{"formula": "Sc3BiAs4O16", "sg": "#3", "xc": "DFT-HSE06", "calculated band gap Eg [eV]": 4.9}
{"formula": "wurtzite-derived Mg2PN3", "measured": "volume = 10.87 Å³/atom (diffraction)", "xc": "PET-OMat-S+D3(BJ) (machine-learned potential)", "V/N [Å³ per atom]": 11}